- BaCs2I2Cl2 (I4/mmm, no. 139): hybrid DFT (HSE06) theoretical energy band gap 5.0 eV
- MoBaTl2Cl8 (P2/m, no. 10): hybrid DFT (HSE06) theoretical energy band gap 1.1 eV
- C7H5N (Pc, no. 7): hybrid DFT (HSE06) theoretical energy band gap 4.5 eV
- C4H3FN2O2 (P21/c, no. 14): hybrid DFT (HSE06) theoretical energy band gap 4.4 eV
- C14H10ClN3S (P-1, no. 2): hybrid DFT (HSE06) theoretical energy band gap 4.0 eV
- Cd2P3Cl (C2/c, no. 15): hybrid DFT (HSE06) theoretical energy band gap 1.9 eV; vs measured: band gap = 1.87 eV (powder)
- La2SbN (P4/nmm, no. 129): r²SCAN+rVV10 theoretical energy band gap 0.0 eV
- ThAgAsO (P4/nmm): hybrid DFT (HSE06) theoretical energy band gap 0.4 eV